DFT results

Q: What does GGA-PBEsol give for HfO2 (P42/nmc) (+0.5% biaxial strain in the (001) plane)?
A: The strain energy is 0.918 meV/atom and the average in-plane stress (tensile positive) is 3.042 GPa.

Q: What does HSE06@PBE give for GeH2 (P4_32_12)?
A: The computed minimum direct energy gap is 1.999 eV.

Q: What does GGA-PBE give for LiCaNi2Ga2 (Cmcm)?
A: The a-axis lattice constant is 9.630 angstrom, the cell length b is 7.902 angstrom and the c-axis lattice parameter is 5.139 angstrom.

Task: estimate the GGA-PBE result for Ba2ZnTeO6 (Fm-3m).
Answer: lowest optical-branch frequency at the BZ center (negative for an imaginary mode) 88.95 cm^-1

Task: estimate the GFN1-xTB (tight binding) result for hcp Ru (P63/mmc) (remark: without LO-TO splitting).
Answer: maximum zone-center phonon frequency (no LO-TO splitting) 199 cm^-1

Task: estimate the PET-MAD-S 1.6 (machine-learned potential) result for GaAl2N3 (Immm).
Answer: lowest optical-branch frequency at the BZ center (negative for an imaginary mode) 195.1 cm^-1

Task: estimate the r²SCAN result for In4AlGa3N7P (Pm) (+4.5% biaxial strain in the (001) plane) (remark: doubtful: the gap is so narrow that the bands may be crossed or inverted).
Answer: computed minimum direct energy gap 0.056 eV

Q: What does GGA-PBE give for ordered W0.75Mo0.25Se2 (Pmm2) (+1.2% axial strain in the [010] direction)?
A: The computed minimum direct energy gap is 1.192 eV.

Q: What does PET-MAD-S 1.6 (machine-learned potential) give for ordered W5Ge0.5Si2.5 (Fmm2)?
A: The bulk modulus is 250 GPa.

Task: estimate the HSE result for ordered Cd0.5Mg0.5S0.5Se0.5 (P3m1).
Answer: computed minimum direct energy gap 2.352 eV

Task: estimate the PET-OMat-S (machine-learned potential) result for ordered InAs0.75P0.25 (P-43m) (+2.4% (001) biaxial strain, out-of-plane dimension fixed) (remark: without LO-TO splitting).
Answer: maximum zone-center phonon frequency (no LO-TO splitting) 259 cm^-1

Task: estimate the GGA-PBEsol result for zinc blende AlAs.
Answer: average volume per atom 22.9 A^3/atom
In experiments on it, the volume is 22.67 Å³/atom (diffraction).

Task: estimate the GGA-PBEsol result for ordered Sc0.4In0.2Al0.4N (R-3m) (-1% axial strain in the [0001] direction) (remark: without LO-TO splitting).
Answer: maximum zone-center phonon frequency (no LO-TO splitting) 715 cm^-1

Task: estimate the PBE+D3(BJ) result for BaS (P6_3/mmc) (atoms initially in the NiAs-type arrangement) (remark: doubtful: it includes the strain energy of another functional's geometry).
Answer: total energy with respect to the NaCl-type structure 116.3 meV/atom

Q: What does PET-OMat-S (machine-learned potential) give for NiGaSn (I4mm)?
A: The average volume per atom is 18.1 A^3/atom.

Q: What does Stillinger-Weber (force field) give for Cd5Zn2SSe6 (R3m) ((10-10) biaxial strain, ε = +1.5%)?
A: The average volume per atom is 26.3 A^3/atom.